First-principles data

crystal & space group & case & theory & remark & result & experiment \\
\hline
Ir$_3$Rh & C2/m, no. 12 & +2.25% shear strain between [100] and [010] & MACE-MPA-0 (machine-learned potential) & - & ΔE vs. the undeformed cell 4.157 meV atom⁻¹; shear stress component 4.136 GPa & - \\
body-centered cubic molybdenum & - & started as Fmmm & revPBE & - & volume 16.0 Å³ per atom & volume 15.57 Å³/atom (diffraction) \\
Ag4ClI3 & P3m1 & +3% shear strain between [1-100] and [0001] & PBE+D3(BJ) & - & mean nearest-neighbour (NN) spacing 2.777 Å; smallest first-neighbour distance of iodine 2.809 Å; longest I bond length in the first coordination shell 2.943 Å & - \\
Cd$_3$S$_2$Te & P3m1, no. 156 & - & LDA & - & polycrystalline shear modulus in the Voigt-Reuss-Hill approximation 14.65 GPa; VRH Young's modulus 40.89 GPa; C11 88.65 GPa; C12 54.56 GPa; C13 49.17 GPa; C33 102.0 GPa & - \\
NbAlN$_2$ & P-3m1, no. 164 & - & LDA & - & N(E) within ~0.2 eV of E$_F$ 0.252 states/eV per atom & - \\
GeCO4 & F-43m & - & PBEsol & doubtful & orientationally averaged effective hole mass (harmonic average) 1.875 m₀ & - \\
YScSi$_2$O$_7$ & C2, no. 5 & +1% biaxial strain in the (001) plane & PBE & - & volume 12.6 Å³ per atom & - \\
BiSbSeTe$_2$ & - & 2D sheet & r2SCAN & - & orientationally averaged effective hole mass (harmonic average) 0.326 m₀ & - \\
GePb3 & P-4m2 & - & PBE+D3(BJ) & - & N(E) within ~0.2 eV of E$_F$ 0.314 states/eV per atom & - \\
InSbAlAs$_3$ & Imm2, no. 44 & - & r2SCAN & - & N(E) within ~0.2 eV of E$_F$ 0.216 states/eV per atom & - \\
MoGa$_4$ & Immm, no. 71 & - & RPBE & doubtful & N(E) within ~0.2 eV of E$_F$ 0.222 states/eV per atom & - \\
SrCaNb2O6 & I-42m & - & SevenNet-0 (machine-learned potential) & - & volume 13.2 Å³ per atom & - \\
WPt & Cmmm, no. 65 & on the lattice of WAl & LDA & - & N(E) within ~0.2 eV of E$_F$ 0.728 states/eV per atom; mean Fermi speed 5.056 10⁵ m/s & - \\
WMoO$_6$ & P4cc, no. 103 & -1.5% biaxial strain in the (100) plane, other dimensions held & r2SCAN & - & lowest zone-center optical phonon frequency (negative if imaginary) -181.7 1/cm & - \\
B2 RuNb & Pm-3m, no. 221 & - & LDA & - & N(E) within ~0.2 eV of E$_F$ 1.489 states/eV per atom; mean Fermi speed 3.533 10⁵ m/s & - \\
VW$_2$S$_5$Se & - & 2D sheet, on the lattice of NbW2S5Se & PBE & doubtful & work function φ 5.58 eV & - \\
PbCdSSe & P3m1, no. 156 & +1% uniaxial strain along [11-20], other dimensions held & SCAN & doubtful & electron effective mass m* 0.28 m₀ & - \\
RuRh & C2/m, no. 12 & - & PET-OMat-S (machine-learned potential) & - & volume 13.9 Å³ per atom & - \\
Na$_2$TaNbO$_6$ & R3, no. 146 & -1.5% biaxial strain in the (0001) plane & PBE & without LO-TO splitting & maximum zone-center phonon frequency (no LO-TO splitting) 907 1/cm & - \\
matlockite PbFCl & - & -3% biaxial strain in the (100) plane & PBEsol & - & theoretical energy gap 3.35 eV & unstrained PbFCl (P4/nmm): band gap 5.2 eV (single crystal, reflection spectroscopy) \\
BiFeO$_2$S & P4mm, no. 99 & +3% uniaxial strain along [110] & PBE & - & a-axis lattice constant 3.867 Å; c-axis length 5.605 Å; theoretical density 6.520 g/cm3; mean nearest-neighbour (NN) spacing 2.142 Å; smallest first-neighbour distance of bismuth 2.375 Å; longest Bi bond length in the first coordination shell 2.375 Å & - \\
InAlN$_2$ & Pna2$_1$, no. 33 & - & r2SCAN+rVV10 & - & theoretical direct band gap 1.912 eV & Al0.5In0.5N (alloy, wurtzite, P63mc): optical gap 2.56 eV (film, sputtered on sapphire, degenerate n-type 10^20-10^21 cm-3, Burstein-Moss shifted) \\
MgHgSe$_2$ & P6$_3$mc, no. 186 & - & PBE & - & lowest zone-center optical phonon frequency (negative if imaginary) 20.75 1/cm & - \\
zinc blende cadmium selenide & - & at 2 GPa & HSE06 & - & theoretical energy gap 1.32 eV & CdSe (zincblende, F-43m) at ambient pressure: band gap 1.67 eV \\